Simulation summary

MnMo8 in I4/mmm / r2SCAN / antiferromagnetic-to-paramagnetic transition temperature 642 K / T_ord (mean field) 745 K / TCW 137 K / magnon bandwidth 188 meV
In4IrEu in Cmcm / r²SCAN+U / antiferromagnetic-to-paramagnetic transition temperature 12 K / T_ord (mean field) 23 K / TCW -22 K / magnon bandwidth 2.2 meV / fastest spin-wave speed 1.3 km s⁻¹
InTi2Zr in P4/mmm / r2SCAN / antiferromagnetic-to-paramagnetic transition temperature 343 K / T_ord (mean field) 407 K / TCW -64 K
NiPSe3 (nickel phosphorus triselenide) in C2/m / r2SCAN / antiferromagnetic-to-paramagnetic transition temperature 132 K / magnon bandwidth 75 meV / slowest spin-wave velocity vsw 10 km s⁻¹; vs measured: Néel temperature 206 K (by neutron scattering)
Ca2MnO4 (dicalcium manganate) in Cmce / r2SCAN / antiferromagnetic-to-paramagnetic transition temperature 74 K / T_ord (mean field) 171 K / TCW -204 K / magnon bandwidth 32 meV / fastest spin-wave speed 13 km s⁻¹ / slowest spin-wave velocity vsw 0.70 km s⁻¹; vs measured: Ca2MnO4 (I41/acd): Néel temperature 114 K
Zn3CoSr in Pm-3m / r2SCAN (remark: The state that began with all its spins parallel has lost its moments, and lies 37 meV per spin above this order in r2SCAN, which is far less than parallel spins do in the model. So its spins don't follow the model, and none of these values can be relied on) / antiferromagnetic-to-paramagnetic transition temperature 136 K / T_ord (mean field) 345 K / magnon bandwidth 183 meV
HfNbMnFe in P4mm / r2SCAN / antiferromagnetic-to-paramagnetic transition temperature 354 K / magnon bandwidth 303 meV / fastest spin-wave speed 35 km s⁻¹ / slowest spin-wave velocity vsw 22 km s⁻¹
SnCoTi in Pnma / r2SCAN / antiferromagnetic-to-paramagnetic transition temperature 189 K / T_ord (mean field) 300 K / TCW 222 K / fastest spin-wave speed 22 km s⁻¹ / slowest spin-wave velocity vsw 18 km s⁻¹